CdMoTeO6 [P-42_1m], after r2SCAN+rVV10 structural relaxation; DD-r2SCANH with spin-orbit coupling; calculated least direct gap: 5.12 eV; vs experiment: band gap = 3.59 eV (tetragonal)
BaNiF4 [Cmc21]; DFT (PBE); calculated band gap: 1.64 eV
ulexite (NaCaB5O6(OH)6·5H2O); vdW-DF-cx, Reuss's bound, as under hydrostatic pressure; bulk modulus: 38 GPa
CsVO3 [Pbcm], based on the r2SCAN crystal structure; B3LYP (remark: it relaxed far from the starting structure); calculated band gap: 4.98 eV; vs experiment: optical gap = 3.4 eV (absorption edge, approximate)
SrHfO3 [Pnma], based on the r2SCAN crystal structure; QSGW with the vertex; calculated least direct gap: 7.61 eV; vs experiment: SrHfO3 (Pnma): band gap = 6.1 eV (film, spectroscopic ellipsometry)
argyrodite-type Ag8SiS6 [Pna2_1]; LAK; lattice constant a: 15.454 Å; lattice constant b: 7.701 Å; lattice constant c: 10.890 Å; vs experiment: a = 15.058, b = 7.436, c = 10.541 Å (298 K, powder XRD, on the paper's own axes)
orthorhombic Sb2Se3 [Pnma]; r2SCAN0; lattice constant a: 12.423 Å; lattice constant b: 3.960 Å; lattice constant c: 11.995 Å; vs experiment: a = 11.741, b = 3.962, c = 11.585 Å (orthorhombic, 40 K, Pnma setting, powder XRD, on the paper's own axes)
Tb3Fe5O12 [Ia-3d]; RPBE; isotropic shear modulus: 63.3 GPa; isotropic Young's modulus: 164 GPa; isotropic Poisson's ratio: 0.296; elastic constant C11: 216 GPa; elastic constant C12: 93.2 GPa; elastic constant C13: 93.2 GPa